formula, space group, functional, remark, result, lab value
Ge3MgMn4, P4/nmm, r²SCAN, -, site magnetic moment (max.) 4.05 Bohr magnetons; magnetisation μ0M 0.00 T; absolute value of the spin polarization at EF 0.00 %; energy of the lowest non-ferromagnetic order relative to the ferromagnetic state -78 meV per magnetic atom, -
O5RuV2, P-1, r2SCAN+U, -, site magnetic moment (max.) 1.30 Bohr magnetons; magnetisation μ0M 0.29 T; energy of the lowest non-ferromagnetic order relative to the ferromagnetic state 16 meV per magnetic atom, -
Ba6Cs12MnMo11O48, P1, r2SCAN+U, the magnetic order is undecided, site magnetic moment (max.) 0.82 Bohr magnetons; magnetisation μ0M 0.01 T; energy of the lowest non-ferromagnetic order relative to the ferromagnetic state 0.0 meV per magnetic atom, -
orthorhombic perovskite O3ScV, -, r2SCANh, -, site magnetic moment (max.) 1.50 Bohr magnetons; magnetisation μ0M 0.00 T; energy of the lowest non-ferromagnetic order relative to the ferromagnetic state -2 meV per magnetic atom, -
LaMoSr, I4/mmm, r²SCAN, the magnetic order is undecided, site magnetic moment (max.) 0.08 Bohr magnetons; magnetisation μ0M 0.02 T; absolute value of the spin polarization at EF 23 %, -
cubic perovskite O3SrTc, -, r²SCAN, -, site magnetic moment (max.) 1.46 Bohr magnetons; magnetisation μ0M 0.00 T; energy of the lowest non-ferromagnetic order relative to the ferromagnetic state -440 meV per magnetic atom, "O3SrTc (perovskite, Pnma): ordered moment 1.9 μB (powder, for Tc, earlier experiment)"
Y2RuO6, P-1, r²SCAN, -, site magnetic moment (max.) 0.89 Bohr magnetons; magnetisation μ0M 0.00 T; energy of the lowest non-ferromagnetic order relative to the ferromagnetic state -14 meV per magnetic atom, -
MnNa2O8S2, C2/c, r2SCAN+U, -, site magnetic moment (max.) 4.28 Bohr magnetons; magnetisation μ0M 0.00 T; energy of the lowest non-ferromagnetic order relative to the ferromagnetic state -3 meV per magnetic atom, -
V9Cr3Ni4, P42/mmc, r²SCAN, -, site magnetic moment (max.) 2.32 Bohr magnetons; magnetisation μ0M 0.00 T; absolute value of the spin polarization at EF 0.00 %; energy of the lowest non-ferromagnetic order relative to the ferromagnetic state -186 meV per magnetic atom, -
HgNaTi, P-1, r²SCAN, -, site magnetic moment (max.) 0.89 Bohr magnetons; magnetisation μ0M 0.00 T; absolute value of the spin polarization at EF 1 %; energy of the lowest non-ferromagnetic order relative to the ferromagnetic state -17 meV per magnetic atom, -
WNF, P-62m, r²SCAN, -, site magnetic moment (max.) 0.41 Bohr magnetons; magnetisation μ0M 0.00 T; absolute value of the spin polarization at EF 0.00 %; energy of the lowest non-ferromagnetic order relative to the ferromagnetic state -43 meV per magnetic atom, -
Li2CaCrC2H2, P6_3/mmc, r²SCAN, -, site magnetic moment (max.) 1.32 Bohr magnetons; magnetisation μ0M 0.00 T; absolute value of the spin polarization at EF 0.00 %; energy of the lowest non-ferromagnetic order relative to the ferromagnetic state -73.5 meV per magnetic atom, -